{"compound": "ordered Ge₀.₂₅Si₀.₇₅", "space_group": "P4̄m2, #115", "system": "ε_biax = +3.6% in the (100) plane", "method": "GFN1-xTB (tight binding)", "volume [Å³/atom]": 23.8}
{"compound": "In₂AgSn", "space_group": "P4/mmm, #123", "method": "PET-OMat-S (machine-learned potential)", "volume [Å³/atom]": 24.8}
{"compound": "Ca3La3CdPb", "space_group": "R-3m", "method": "MACE-MPA-0 (machine-learned potential)", "volume [Å³/atom]": 33.3}
{"compound": "C₇Si₅", "space_group": "Cm, #8", "method": "AM05", "volume [Å³/atom]": 9.8}
{"compound": "ordered GaP₀.₅As₀.₅", "space_group": "R3m, #160", "method": "GFN1-xTB (tight binding)", "volume [Å³/atom]": 23.2}
{"compound": "S", "space_group": "Pbam, #55", "measured": "S (Fddd): volume 25.76 Å³/atom (298 K, diffraction)", "method": "PBE+D3(BJ)", "volume [Å³/atom]": 20.6}
{"compound": "TiCoSi₄", "space_group": "F222, #22", "system": "20 GPa", "method": "PET-MAD-S 1.6 (machine-learned potential)", "volume [Å³/atom]": 11.4}
{"compound": "Sr₂PdO₃", "space_group": "Immm, #71", "system": "ε_biax = +1.5% in the (100) plane", "measured": "unstrained Sr2PdO3 (Immm): volume 15.10 Å³/atom (diffraction)", "method": "MACE-MPA-0 (machine-learned potential)", "volume [Å³/atom]": 16.0}
{"compound": "zinc-blende GaAs", "space_group": "F4̄3m, #216", "system": "ε_biax = -2% in the (001) plane", "measured": "unstrained GaAs (F-43m): volume 22.59 Å³/atom (diffraction)", "method": "DFT (PBEsol)", "volume [Å³/atom]": 22.7}
{"compound": "WIrO₄", "space_group": "Cmmm, #65", "method": "PET-OMat-S (machine-learned potential)", "remark": "doubtful: it relaxed to a cell whose proportions differ from the given one's by over 8%", "volume [Å³/atom]": 11.5}
{"compound": "Pb₂Si₃C₅", "space_group": "C2, #5", "method": "MACE-MPA-0 (machine-learned potential)", "volume [Å³/atom]": 13.6}
{"compound": "Hf₂Ti₂CN₃", "space_group": "Cm, #8", "system": "ε_biax = +0.8% in the (001) plane", "method": "PET-MAD-S 1.6 (machine-learned potential)", "volume [Å³/atom]": 10.9}